revPBE gives orthorhombic VTiGe4 (F222) a calculated E_gap of 0.0 eV.
TASK gives monoclinic ordered Al0.75Ga0.25P (Cm) (uniaxial [010] strain of +3.6%, laterally clamped) a calculated E_gap of 2.3 eV.
HSE03 predicts that tetragonal NbTaK2O6 (P4/mmm) has a calculated E_gap of 2.6 eV. When KTa0.5Nb0.5O3 (alloy) is measured, the band gap is 3.6 eV.
DFT (LDA) predicts that trigonal Sn2TiS4Se2 (P-3m1) (-0.8% equibiaxial strain in (0001)) (remark: doubtful: the gap is so narrow that the bands may be crossed or inverted) has a calculated E_gap of 0.0 eV.
PBEsol+U predicts that tetragonal CuRbO (I4/mmm) (at the lattice parameters of KCuO) has a calculated E_gap of 1.5 eV.
PBE0@PBE gives trigonal ZnCdMg2S4 (P3m1) (at the lattice parameters of Mg2CdZnSe4) a calculated E_gap of 3.3 eV.
DFT (LDA) gives rhombohedral TiBi2MgO6 (R3) (+0.8% equibiaxial strain in (0001)) a calculated E_gap of 2.6 eV.
DFT (LDA) predicts that orthorhombic WReTiNbS8 (Pmm2) has a calculated E_gap of 0.0 eV.
PBEsol0 predicts that Ba2ZrTiO6 (P4/mmm) (+1% uniaxial strain along [001]) has a calculated E_gap of 4.0 eV. Measurements on unstrained Ba2ZrTiO6 (alloy, Pm-3m) find a band gap of 3.3 eV (diffuse reflectance).
LAK predicts that tetragonal TiHfPb2O6 (P4mm) has a calculated E_gap of 3.0 eV.
DFT-r2SCAN gives periclase (MgO) a calculated E_gap of 5.7 eV. Experiment gives it a band gap of 7.77 eV (reflectance).
GW (G0W0@PBE) gives CdI2-type HfSe2 (ε_[11-20] = +0.8%, uniaxial) a calculated E_gap of 0.9 eV. Measurements on unstrained HfSe2 (P-3m1) find a band gap of 1.1 eV.
DFT-r2SCAN gives tetragonal ScAg3F2Cl4 (I4/mmm) (at the lattice parameters of Na3ScF2Cl4) a calculated E_gap of 3.1 eV.
DFT-r2SCAN gives tetragonal FeRbCl4 (P4/mmm) a calculated E_gap of 1.3 eV.
PBEsol0 gives trigonal GaSc2N3 (P-3m1) a calculated E_gap of 2.5 eV.
DFT-r2SCAN predicts that orthorhombic AuMg6Sb (Amm2) (at the lattice parameters of Mg6CuSb) has a calculated E_gap of 0.0 eV.